Formula, Space group, Method, Result, expt.
LaIn3Te4, Pm-3m, linear response in PBEsol, electron-phonon coupling λ 0.69, -
BaNb2O5, Cmmm, r²SCAN, density 6.51 g/cm³; energy above competing phases 29 meV/atom; cohesive energy 6.63 eV/atom; states at Fermi level 0.22 per eV per atom, -
KSnSb, P63mc, DD-RSH-CAM with spin-orbit coupling, computed band gap 0.73 eV, "optical gap = 0.54 eV (from a Tauc plot for an indirect gap, at an unstated temperature, by diffuse reflectance)"
CdThSe3, Cmcm, HSE, computed band gap 1.71 eV, -
CsAgI2, Cmcm, r²SCAN+rVV10, energy of formation -1.03 eV/atom, -
Na2BaMgV2O8, P-3, r²SCAN, net moment 0.00 μB/atom, -
Sc2H2S, P-3m1, r²SCAN, computed band gap 0.00 eV, -
NaLi2Br3, Cc, r²SCAN, static permittivity 4.9, -
CsAs4F13, I-4, r²SCAN, net moment 0.00 μB/atom, -
La2NSeF, I-4m2, r²SCAN, static permittivity 42.0, -
γ′-GaSe, R-3m, r²SCAN+D4, "holes' least distance to the next band, among the states near their edge 1.29 eV; hole mass in the lightest direction 0.15 mₑ; hole mass in the heaviest direction 1.56 mₑ; holes' distance to the next band at their edge 1.38 eV; distance from the electrons' edge to the other spin's 0.00 eV; distance from the holes' edge to the other spin's 0.00 eV", "GaSe (phase not stated): hole mass = 0.5 m_e (density-of-states, approximate value, p-type, Hall constant)"
alpha-lead(II) fluoride, Pnma, HSE, energy of formation -2.38 eV/atom, formation enthalpy = -677 kJ/mol (orthorhombic)